DFT results

| formula | space group | case | theory | remark | result | measured |
|---|---|---|---|---|---|---|
| LaCoIn5 | P4/mmm | Y substituting for La, 1 in 4 | OFR2 | doubtful: it includes the strain energy of another functional's geometry | substitution energy 0.24 eV | - |
| huntite-type YbAl₃B₄O₁₂ | - | neutral B vacancy (V(B)) (site 2 of 2), relative to the pure elements, supercell of 40 atoms | r2SCAN | - | E_f 10.87 eV | - |
| LuVNO | P4/mmm, #123 | neutral O vacancy (Vac(O)), 32-atom supercell | MS-PBEl | - | net spin magnetisation per cell 0.000 μB; maximum atom-resolved spin moment 2.383 μB | - |
| ordered LiBr₀.₅I₀.₅ | Cm, #8 | Cl substitutional on Br (Cl(Br)) (site 1 of 2), 1/12 substitution | HSE06 | - | calculated largest spacing between adjacent energy levels near the Fermi level 5.262 eV; calculated energy gap between occupied and unoccupied states 5.262 eV | - |
| BaV2O6 | C2/m | N substituting for O (site 2 of 3), 1 in 36 | HSE06 | - | calculated energy gap between occupied and unoccupied states 2.655 eV; net spin magnetisation per cell 1 μB; maximum atom-resolved spin moment 0.691 μB | - |
| BaIr2B2 | I4/mmm | C substituting for B, 1 in 10 | SevenNet-0 (machine-learned potential) | - | substitution energy 1.43 eV | - |
| LiLuSeS | P1, #1 | - | HSE06 | - | formation energy from the elements -1.95 eV/atom | - |
| CaCdC₄N₄S₄ | C2, #5 | - | PBEsol | doubtful | conduction-band effective mass 1.74 mₑ | - |
| rhombohedral ScCuO₂ | - | Ta substitutional on Cu (Ta(Cu)), 1/7 substitution | HSE06 | - | calculated largest spacing between adjacent energy levels near the Fermi level 1.341 eV; calculated energy gap between occupied and unoccupied states 1.341 eV; net spin magnetisation per cell 2 μB; maximum atom-resolved spin moment 0.613 μB | undoped ScCuO2 (3-layer polytype, R-3m): optical gap = 3.88 eV (powder, UV-vis absorption spectra) |
| Mg₂Hg₂Se₃S | Pm, #6 | - | r2SCAN | - | calculated band gap 0.99 eV | - |
| AgGa₆Sn | P4/mmm, #123 | neutral Ga vacancy (V(Ga)) (next to 2 Ag, 8 Ga and 2 Sn), 32-atom supercell | vdW-DF2 | - | electronic DOS in a window of about ±0.4 eV centered on the Fermi energy 0.431 states/eV per atom | - |
| Sr2OsH6 | Fm-3m | (110) surface, 8.0 Å film | r2SCAN+SOC | - | surface energy 0.82 J/m^2 | - |